C5H5Br2N (Pca21, No. 29), at 1.5 GPa
functional: rVV10
mean atomic volume: 12.0 A^3/atom
expt.: C5H5Br2N (Pca21) at ambient pressure: volume = 13.58 Å³/atom (297 K, diffraction)

Hf2IrPtCu2Al2 (Fmm2, No. 42)
functional: PET-MAD-S 1.6 (machine-learned potential)
mean atomic volume: 15.6 A^3/atom